Simulation summary

YSc4InN6 (space group Cm)
functional: DFT (r2SCAN)
E$_{form}$: -1.76 eV per atom

orthorhombic AsNbO$_4$ (space group #65)
functional: SevenNet-l3i5 (machine-learned potential)
polycrystalline shear modulus in the Voigt-Reuss-Hill approximation: 72.57 GPa
polycrystalline Young's modulus (Hill): 185.4 GPa

trigonal TaZrN$_2$ (space group #156)
functional: DFT (LDA)
electronic density of states near the Fermi level (within about 0.2 eV): 0.723 states/eV per atom
mean magnitude of the group velocity on the Fermi surface: 2.881 10⁵ m/s

AlNb (space group P4/mmm)
functional: WC
electronic density of states near the Fermi level (within about 0.2 eV): 0.565 states/eV per atom
mean magnitude of the group velocity on the Fermi surface: 5.065 10⁵ m/s

hexagonal Fe$_3$TlTe$_3$ (space group #176), +2% uniaxial deformation along [0001]
functional: DFT-PBEsol
lattice constant a: 9.133 Å
lattice constant c: 4.229 Å
density ρ: 8.205 g/cm³
⟨d$_{NN}$⟩: 2.660 Å
minimum first-shell coordination distance d$_{min}$ of Tl: 3.392 Å
longest Tl bond length in the first coordination shell: 3.465 Å
experimental value: unstrained Fe3TlTe3 (P63/m): a = 9.35, c = 4.223 Å (diffraction)

rhombohedral CdZnSeTe (space group #160), +1.6% biaxial strain in (0001), no Poisson relaxation
functional: mBJ
calculated energy gap: 1.79 eV

trigonal ScIn$_2$AlN$_4$ (space group #156)
functional: PET-MAD-S 1.6 (machine-learned potential)
polycrystalline shear modulus in the Voigt-Reuss-Hill approximation: 60.51 GPa
polycrystalline Young's modulus (Hill): 160.2 GPa
c$_{11}$: 236.8 GPa
c$_{12}$: 110.6 GPa
c$_{13}$: 106.7 GPa
c$_{33}$: 243.9 GPa

MoPtSi (space group F-43m), on the lattice of MoNiSi
functional: DFT-PBE
electronic density of states near the Fermi level (within about 0.2 eV): 0.934 states/eV per atom
mean magnitude of the group velocity on the Fermi surface: 3.048 10⁵ m/s
c$_{11}$: 386.0 GPa
c$_{12}$: 379.9 GPa
c$_{44}$: -5.54 GPa